First-principles data

MACE-MPA-0+D3(BJ) (machine-learned potential) predicts that ordered K$_2$Te$_{0.75}$Se$_{0.25}$ (Pm-3m, #221) has a formation energy of -1.1 eV per atom.
r²SCAN predicts that α-Fe$_2$O$_3$ (R-3c, #167) (+4.5% biaxial strain in the (0001) plane, other dimensions held) (remark: doubtful: the run may have ended in a false, metastable or unconverged electronic or spin state) has an electron effective mass of 4.34 electron masses.
PBEsol gives NbTaAgLiO$_6$ (R3, #146) (+1% uniaxial strain along [1-100]) a lattice constant c of 13.84 Å, a density of 7.031 g/cm³, a mean distance to the nearest neighbour of 1.977 Å, a shortest distance from Li to its first shell of neighbours of 2.169 Å, a longest distance from Li to its first shell of neighbours of 2.269 Å and a mean transverse strain of -0.290 %.
PBE+D3(BJ) predicts that LaSbN$_2$Br$_2$ (Pmm2, #25) has a volume of 24 Å³ per atom.
vdW-DF gives TiZrBa$_2$O$_6$ (Fm-3m, #225) a volume of 14 Å³ per atom.
MEAM (force field) predicts that Ni$_2$Fe$_3$ (C2/m, #12) (-2.25% uniaxial strain along [001]) has a volume of 11 Å³ per atom.
PW91 gives a sheet of PtO2 (-1.6% biaxial strain in its plane) a lowest optical phonon at the zone centre (negative if imaginary) of 489.0 cm⁻¹.
CHGNet 0.3.0 (machine-learned potential) predicts that beta-Sn$_3$N$_4$ (P6$_3$/m, #176) (+2% uniaxial strain along [0001]) has an energy relative to the unstrained cell of 1.597 meV/atom and a uniaxial stress, positive in tension of 1.278 GPa.
GW (G0W0@PBE) predicts that Ti$_2$SrBaO$_6$ (P4/mmm, #123) (+1.5% uniaxial strain along [001]) has a computed band gap of 3.0 eV. As measured, Ti2SrBaO6 (alloy, Pm-3m) has a band gap of 3.46 eV (film, optical absorption edge).
PBE predicts that GaAuO$_2$ (P3m1, #156) (remark: without LO-TO splitting) has a highest zone-center phonon of 657 cm⁻¹.
PBE predicts that a 2D sheet of Sn$_3$NbS$_8$ (-1% biaxial strain in its plane) has a work function of 5.8 eV.
PET-OMAD-S (machine-learned potential) predicts that BaTe2 (I4/mcm) (-1% biaxial strain in the (001) plane) has a lowest optical phonon at the zone centre (negative if imaginary) of -38.70 cm⁻¹.
LDA gives Cs2TiF6 (P-3m1) (remark: doubtful) an electron effective mass of 8.49 electron masses.
TPSS predicts that Nb (Im-3m, #229) has a computed band gap of 0.0 eV. In experiments on it, the band gap is 0 eV (a metal, no gap).
PET-OMat-S (machine-learned potential) gives K4ZnP2 (R-3m) a volume of 35 Å³ per atom. Experimentally, it has a volume of 34.53 Å³/atom (diffraction).
PW91 gives R-Nb$_2$O$_5$ a volume of 15 Å³ per atom. In experiments on Nb2O5 (C2/m), the volume is 14.64 Å³/atom (diffraction).
PBE predicts that Al$_2$Mo$_3$Nb$_3$ (R32, #155) (+2% biaxial strain in the (0001) plane) has a density of states within about 0.2 eV of the Fermi level of 0.919 states/eV per atom, an energy relative to the unstrained cell of 10.63 meV/atom and a mean in-plane stress, positive in tension of 5.060 GPa.
PET-OMat-S (machine-learned potential) gives ZnHgSTe (R3m, #160) (+1% uniaxial strain along [11-20]) a volume of 28 Å³ per atom.
PBE gives TiZrPbSrO$_6$ (F-43m, #216) (+1.2% biaxial strain in the (001) plane) a volume of 14 Å³ per atom.
PBE gives MgBi (P-6m2) (+2% biaxial strain in the (0001) plane, other dimensions held) a density of states within about 0.2 eV of the Fermi level of 0.536 states/eV per atom and a mean Fermi velocity of 9.779 10⁵ m/s.
PBE predicts that AlBN$_2$ (P-4m2, #115) (-1% biaxial strain in the (100) plane) has a lowest optical phonon at the zone centre (negative if imaginary) of 427.5 cm⁻¹, a mean electronic relative permittivity of 4.795 and a long-wavelength refractive index (mean over directions) of 2.190.
rev-vdW-DF2 gives Ge2Si (I-4m2) (-1% biaxial strain in the (110) plane) a volume of 22 Å³ per atom.
Stillinger-Weber (force field) predicts that zinc blende ZnS (-1% biaxial strain in the (111) plane) has a volume of 20 Å³ per atom. Experimentally, unstrained ZnS (F-43m) has a volume of 19.78 Å³/atom (diffraction).
PBEsol gives CuCaP (P6$_3$/mmc, #194) (+0.75% biaxial strain in the (0001) plane) a volume of 18 Å³ per atom.
PBEsol gives GaAl5P6 (Cm) (+2% biaxial strain in the (100) plane) an electron effective mass of 0.35 electron masses.
EAM (force field) predicts that fcc Ag has a volume of 17 Å³ per atom. Experimentally, it has a volume of 17.06 Å³/atom (diffraction).
rev-vdW-DF2 predicts that GeMo2SnTe6 (R3) (-1% biaxial strain in the (0001) plane) has a lattice constant a of 7.156 Å, a lattice constant c of 19.52 Å, a density of 6.610 g/cm³, a mean distance to the nearest neighbour of 2.761 Å, a shortest distance from Sn to its first shell of neighbours of 3.015 Å and a longest distance from Sn to its first shell of neighbours of 3.795 Å.
r²SCAN gives Cd4ZnTe5 (Imm2) (-3% biaxial strain in the (001) plane, other dimensions held) a mean in-plane stress, positive in tension of -3.116 GPa.
PBEsol predicts that CrMo$_5$W$_2$N$_8$ (Pm, #6) (-2% uniaxial strain along [010]) has a longest distance from Mo to its first shell of neighbours of 2.204 Å and a mean transverse strain of 0.470 %.
r²SCAN gives VNbN$_2$ (P-6m2, #187) a density of states within about 0.2 eV of the Fermi level of 0.124 states/eV per atom.
r²SCAN predicts that Li2VSe2 (Fmm2) (remark: doubtful: it includes the strain energy of another functional's geometry) has a formation energy of -1.0 eV per atom.
PBEsol predicts that HfZr2NbSi4 (Pmmm) has a density of 6.966 g/cm³, a mean distance to the nearest neighbour of 2.670 Å, a lattice constant a of 3.786 Å, a lattice constant b of 4.683 Å, a lattice constant c of 7.612 Å and a mean distance from the Nb site to its 4 nearest neighbours of 2.649 Å.